At the r²SCAN level, YNiH3 (Pm-3m) shows an energy of formation of -0.5 eV per atom.

According to r²SCAN, Be3Pt2Se5 (I-4m2) has an energy of formation of -0.7 eV per atom.

At the r²SCAN level, Ra3Au (P-3m1, no. 164) shows an energy of formation of -0.4 eV per atom.

At the r²SCAN level, lead bromide (P-3, no. 147) shows an energy of formation of -1.1 eV per atom. In the lab, PbBr2 (Pnma) shows a formation enthalpy of -278.7 kJ/mol (standard enthalpy quoted from a thermochemical table).

At the GGA-PBE level, ordered Mg2.5Hg0.5In1.5Al0.5 (R3m, no. 160) shows an energy of formation of -0.1 eV per atom.

According to r²SCAN, NaAu(IO3)4 (C2, no. 5) has an energy of formation of -0.4 eV per atom.

According to r²SCAN, BaCdBiF (P4/nmm, no. 129) has an energy of formation of -1.9 eV per atom.

At the r²SCAN+U level, Sr2CoSbO6 (P-1, no. 2) shows an energy of formation of -2.3 eV per atom.

At the r²SCAN level, CaBr2Cl4 (P2/m, no. 10) shows an energy of formation of -1.1 eV per atom.

According to r²SCAN, LaIr2GeSi (I4mm, no. 107) has an energy of formation of -1.0 eV per atom.

At the r²SCAN+rVV10 level, KB2F7 (C2, no. 5) shows an energy of formation of -3.2 eV per atom.

At the r²SCAN+rVV10 level, SrHgCl4 (I41/a, no. 88) shows an energy of formation of -1.9 eV per atom.